{"formula": "TaZrPt2Te8", "sg": "P2/m", "xc": "PET-MAD-S 1.6 (machine-learned potential)", "remark": "doubtful: it relaxed to a cell whose proportions differ from the given one's by over 8%", "B0 [GPa]": 29}
{"formula": "ZrPdNi2Si4", "sg": "No. 6", "case": "ε_biax = +1.5% in the (001) plane", "xc": "r2SCAN meta-GGA", "near-Fermi-level density of states (DOS, window half-width ≈ 0.4 eV) [states/eV per atom]": 0.406, "strain energy Es [meV per atom]": 3.325, "direction-averaged in-plane stress σip (positive for tension) [GPa]": 2.326}
{"formula": "ordered W0.5Mo0.5STe", "sg": "No. 187", "xc": "DFT-LDA", "remark": "doubtful", "C44 [GPa]": 22.99, "Poisson's ratio (Hill)": 0.189}
{"formula": "ordered MnSe0.5Te0.5", "sg": "No. 156", "case": "with the lattice vectors of Zn2SeTe", "xc": "rev-vdW-DF2", "magnetic moment [μB per atom]": 2.40}
{"formula": "AuAg9InBi", "sg": "No. 6", "xc": "DFT (PBEsol)", "near-Fermi-level density of states (DOS, window half-width ≈ 0.4 eV) [states/eV per atom]": 0.278}
{"formula": "GeMoCSn", "sg": "No. 25", "xc": "DFT (PBE)", "remark": "without LO-TO splitting", "top zone-centre optical mode [1/cm]": 581}
{"formula": "ZnSnO2", "sg": "No. 6", "case": "+1.5% biaxial strain parallel to (001), zero out-of-plane strain", "xc": "DFT (PBE)", "calculated Eg^dir [eV]": 1.417}
{"formula": "ordered Ga0.5Al0.5As", "sg": "No. 115", "case": "with the lattice vectors of GaAlP2", "xc": "DFT-LDA", "remark": "without LO-TO splitting", "top zone-centre optical mode [1/cm]": 422}
{"formula": "RuPd", "sg": "No. 221", "xc": "r2SCAN meta-GGA", "formation energy from the elements [eV per atom]": 0.54}
{"formula": "ε-Bi2O3", "sg": "Pccn", "xc": "PBE+D3(BJ)", "remark": "doubtful: it includes the strain energy of another functional's geometry", "formation energy from the elements [eV per atom]": -1.20, "experiment": "Bi2O3 (monoclinic, P21/c): formation enthalpy = -574 kJ/mol (298 K)"}
{"formula": "LaMoP3", "sg": "No. 40", "case": "P = 4 GPa", "xc": "DFT (PBE)", "cell volume per atom [Å3/atom]": 19.1}
{"formula": "ordered SrZr0.5Ti0.5O3", "sg": "No. 123", "xc": "DFT (PBEsol)", "Voigt–Reuss–Hill shear modulus [GPa]": 104.0, "E_Hill [GPa]": 260.1, "C11 [GPa]": 310.1, "C12 [GPa]": 127.4, "C13 [GPa]": 87.69}
{"formula": "NbWMo6", "sg": "No. 47", "xc": "DFT (PBE)", "cell volume per atom [Å3/atom]": 16.1}
{"formula": "CsMgF3", "sg": "Pm-3m", "case": "+2.4% biaxial strain in the (001) plane, other dimensions held", "xc": "DFT (PBEsol)", "strain energy Es [meV per atom]": 6.480, "direction-averaged in-plane stress σip (positive for tension) [GPa]": 3.349}
{"formula": "WMoN2", "sg": "Pmm2", "case": "-2% biaxial strain in the (010) plane", "xc": "DFT (PBE)", "distance from molybdenum to the furthest atom in its first coordination sphere [Å]": 2.218, "relative change in the (010) interplanar spacing [%]": 1.329}
{"formula": "Cu", "sg": "Fm-3m", "xc": "DFT (PBEsol)", "cell volume per atom [Å3/atom]": 11.2, "experiment": "volume = 11.58 Å³/atom (diffraction)"}
{"formula": "ordered In0.5Ga0.5Sb", "sg": "No. 156", "case": "shear strain of +1.5% between the [11-20] and [1-100] directions", "xc": "DFT-LDA", "strain energy Es [meV per atom]": 0.471, "shear stress τ [GPa]": 0.358}
{"formula": "Mg7PbSe6Te2", "sg": "Amm2", "case": "-2.4% uniaxial strain along [001]", "xc": "DFT (PBEsol)", "cell volume per atom [Å3/atom]": 29.1}
{"formula": "Cd4Zn2S3Se3", "sg": "No. 156", "xc": "DFT (PBE)", "calculated Eg^dir [eV]": 0.784}
{"formula": "ordered In0.5Ga0.25Al0.25N", "sg": "No. 82", "xc": "SevenNet-0 (machine-learned potential)", "cell volume per atom [Å3/atom]": 13.4}
{"formula": "WS2 (tungsten disulfide)", "case": "atomically thin sheet", "xc": "BLYP", "ionization energy [eV]": 5.45}
{"formula": "Ru2PtNi", "sg": "P3m1", "xc": "SevenNet-0 (machine-learned potential)", "cell volume per atom [Å3/atom]": 13.5}
{"formula": "GeSi3", "sg": "R3m", "case": "-1.5% biaxial strain in the (0001) plane", "xc": "DFT (PBEsol)", "remark": "without LO-TO splitting", "top zone-centre optical mode [1/cm]": 504, "experiment": "Si0.75Ge0.25 (diamond-type random alloy, Fd-3m): highest zone-centre phonon = 502 cm⁻¹ (film, 300 K, Raman scattering)"}
{"formula": "RuNiSi4", "sg": "P4/mmm", "xc": "PET-OMat-S (machine-learned potential)", "cell volume per atom [Å3/atom]": 14.3}
{"formula": "Zn2PBr", "sg": "R-3m", "xc": "r2SCAN meta-GGA", "formation energy from the elements [eV per atom]": -0.38}
{"formula": "MgCd2ZnS4", "sg": "P3m1", "case": "-1% uniaxial strain along [1-100]", "xc": "PET-OMat-S (machine-learned potential)", "strain energy Es [meV per atom]": 0.388, "uniaxial tensile stress (negative in compression) [GPa]": -0.527}
{"formula": "BiTeCl", "sg": "P63mc", "case": "+0.8% biaxial strain in the (0001) plane", "xc": "PBE0", "calculated energy gap [eV]": 2.30, "experiment": "unstrained BiTeCl (polar hexagonal layered, P63mc): band gap = 0.7 eV (optical spectroscopy)"}
{"formula": "SbB7N8", "sg": "No. 8", "case": "uniaxial strain ∥ [010]: -1.5%", "xc": "PBE+D3(BJ)", "remark": "doubtful: the k-mesh, or the interpolation on it, may be too coarse", "near-Fermi-level density of states (DOS, window half-width ≈ 0.4 eV) [states/eV per atom]": 0.040, "strain energy Es [meV per atom]": 5.561, "uniaxial tensile stress (negative in compression) [GPa]": -10.36}
{"formula": "NaHF2 (sodium hydrogen difluoride)", "sg": "No. 166", "xc": "PBE+D3(BJ)", "remark": "doubtful; without LO-TO splitting", "top zone-centre optical mode [1/cm]": 1659, "experiment": "highest zone-centre phonon = 1500 cm⁻¹ (A2u, HF2 asymmetric stretch, broad band, vibrational and neutron spectroscopy)"}
{"formula": "Zr3Ge3N8", "sg": "No. 146", "case": "+2% biaxial strain parallel to (0001), zero out-of-plane strain", "xc": "HSE06@PBE", "calculated Eg^dir [eV]": 3.244}
{"formula": "ordered Cd0.5Zn0.5S0.5Se0.5", "sg": "No. 156", "xc": "DFT (PBE)", "calculated energy gap [eV]": 0.69, "experiment": "Cd0.5Zn0.5S0.5Se0.5 (wurtzite, P63mc): band gap = 2.45 eV (film, 300 K, optical transmission)"}
{"formula": "SrRuO3", "sg": "I4/mcm", "case": "+1.5% biaxial strain in the (110) plane", "xc": "AM05", "magnetic moment [μB per atom]": 0.32, "experiment": "unstrained SrRuO3 (orthorhombic perovskite, Pnma): saturation moment per atom = 0.28 μB"}